Calculated properties

scheelite LuNbO4
functional: r2SCAN meta-GGA
V/N: 11.9 A^3/atom

Pb2HgS2Cl2 [C2/m]
functional: SCAN+rVV10
V/N: 28.3 A^3/atom

Cu2B2SSe3 [C2], C2 order with 42% unlike pairs
functional: MACE-MPA-0+D3(BJ) (machine-learned potential)
V/N: 16.2 A^3/atom

TiNb2Si2 [P4/mbm], -1.5% biaxial strain parallel to (001)
functional: DFT (PBEsol)
V/N: 15.0 A^3/atom

HfSTe [P2/m]
functional: r²SCAN+rVV10
V/N: 26.7 A^3/atom

C10H14O4Pt [P-1], -2.4% biaxial strain parallel to (001)
functional: r²SCAN+rVV10
V/N: 8.7 A^3/atom
experimental value: unstrained C10H14O4Pt (P-1): volume 9.54 Å³/atom (200 K, diffraction)

PbAg2GeO4 [I222]
functional: mBEEF
V/N: 15.2 A^3/atom

SnGe [C2/m]
functional: r2SCAN meta-GGA
V/N: 28.7 A^3/atom